| crystal | space group | case | theory | remark | result | experiment |
|---|---|---|---|---|---|---|
| In₃SbBi₂ | P3m1 | Ge_{In} (next to 1 Bi and 3 Sb), with 16.7% germanium | revPBE | - | density of states within about 0.4 eV of the Fermi energy 0.199 states/eV per atom | - |
| AlGaN2 | P4/mmm | - | PBE | doubtful: it includes the strain energy of another functional's geometry | formation energy referenced to the Fm3̄m phases of AlN and GaN 40.48 meV/atom | - |
| ZrSiO4 | F-43m | - | PBE | - | calculated VBM–CBM gap 4.89 eV | ZrSiO4 (I41/amd): band gap 7.1 eV (estimate from synchrotron-excited luminescence spectra) |
| InGa2AlAs4 | Cm | - | r²SCAN | - | density 4.999 g/cm³; average nearest-neighbour interatomic distance 2.471 Å; lattice constant a 13.55 Å; b 4.080 Å; c 7.089 Å; conventional unit cell angle β 99.94 ° | - |
| ordered In₀.₂₅Ga₀.₇₅Te₀.₅Se₀.₅ | P3m1 | Sn_{Ga} (next to 1 Ga and 3 Se), 1/12 substitution | PBE+D3 | doubtful: it includes the strain energy of another functional's geometry | substitutional energy 1.06 eV | - |
| cristobalite-type germania | P4₁2₁2 | (0 0 1) facet, 18.0 Å thick film | r²SCAN | - | electron affinity (EA) 5.55 eV | - |
| Heusler VMn₂Al | Fm3̄m | (1 1 0) facet, 6.2 Å thick film | r2SCAN+rVV10 | doubtful | total magnetic moment per atom 1.03 μB per atom | - |
| TiVSi₂ | Immm | (1 0 0) facet, 5.1 Å thick film | PBEsol | - | average nearest-neighbour interatomic distance 2.519 Å; height difference between the highest and lowest nuclei in the film 3.511 Å; min. internuclear distance 2.459 Å | - |
| niobium diboride (NbB₂) | - | film with its surfaces parallel to the (112̄0) planes, thickness ≈ 9 Å | PBEsol | - | lattice constant a 3.285 Å; b 5.363 Å; average nearest-neighbour interatomic distance 1.974 Å; distance between the outermost atomic planes 7.716 Å | - |
| SnMgTiTe₄ | R3m | 2D sheet, number of layers: 1 | PET-OMat-S (machine-learned potential) | doubtful: it includes the strain energy of another functional's geometry | E_form -0.47 eV/atom | - |
| ordered SnSe₀.₅Te₀.₅ | R3̄m | In_{Sn}, 1/14 substitution | LDA | - | substitutional energy 0.19 eV | - |
| Cs₂PdHgCl₆ | I4/mmm | - | PBE | - | lattice constant a 7.661 Å; c 10.98 Å; density 4.048 g/cm³; average nearest-neighbour interatomic distance 2.643 Å; mean nearest-neighbour (NN) separation for chlorine 2.341 Å | a = 7.432, c = 10.874 Å (diffraction) |
| HfSnS4 | P-3m1 | - | HSE06 | - | calculated widest band gap in the vicinity of the Fermi level 1.735 eV; calculated highest occupied to lowest unoccupied eigenvalue gap 1.735 eV | - |
| Ta₂NbGe₆ | C222 | (0 0 1) facet, 13.5 Å thick film | PBEsol | - | surface energy per unit area 2.05 J m-2 | - |
| W₂MoSi₆ | C222 | - | MACE-MPA-0 (machine-learned potential) | without LO-TO splitting | top zone-centre optical mode 430 cm^-1 | - |
| CrB-type zirconium monosilicide | - | (1 1 0) facet, 14.0 Å thick film | LDA | - | work function φ 3.03 eV | - |
| ordered TiS₁.₅Se₀.₅ | Cm | 2D sheet, 2-layer slab | PBE+D3(BJ) | doubtful | electron affinity (EA) 5.85 eV | - |
| h-BN-type magnesia | - | (101̄0) facet, 9.1 Å thick film | HSE06 | - | calculated VBM–CBM gap 4.45 eV | bulk MgO (Fm-3m): band gap 7.67 eV (ground-state structure, not zinc-blende) |
| cobalt (Co) | Fm3̄m | (1 1 1) facet, 12.0 Å thick film | PBEsol | - | total magnetic moment per atom 1.68 μB per atom | - |
| ordered Si₀.₅Ge₀.₅ | Imm2 | (0 1 0) facet, d_slab = 11.9 Å, hydrogen termination | PBE | - | slab thickness between the outermost non-H nuclei 9.890 Å; smallest separation between two non-hydrogen atoms 2.360 Å | - |
| ordered Ga₀.₅Al₀.₅P | R3m | V_{Ga}⁰, 28-atom cell, μi = μi(pure element) | PET-OMat-S+D3(BJ) (machine-learned potential) | - | formation energy E_f 3.10 eV | - |
| InGa₂B₂P₅ | I4̄m2 | (1 0 0) facet, 7.2 Å thick film | LAK | doubtful: it includes the strain energy of another functional's geometry | surface energy per unit area 0.78 J m-2 | - |
| Mg₃SSe₂ | P3m1 | - | PBE0@PBE | - | calculated VBM–CBM gap 4.34 eV | - |
| Ge7Si3 | R3m | neutral Ge vacancy (site 5 of 7), 40-atom cell | GFN1-xTB (tight binding) | - | calculated highest occupied to lowest unoccupied eigenvalue gap 0.000 eV | - |